| Formula | Symmetry | Case | expt. | Functional | Result |
|---|---|---|---|---|---|
| AuBaGa2 | R-3m | (11-20) surface, 8.8 Å thick | - | r²SCAN | work function Φ 2.9 eV |
| epsilon-FeSi | - | osmium-for-iron substitution (Os_Fe), 1/16 substitution | undoped FeSi (cubic, P213): band gap = 0.06 eV (single crystal, electrical resistivity) | PBEsol0 | theoretical largest energy gap near the Fermi level 2.058 eV; theoretical occupied-unoccupied gap 2.058 eV |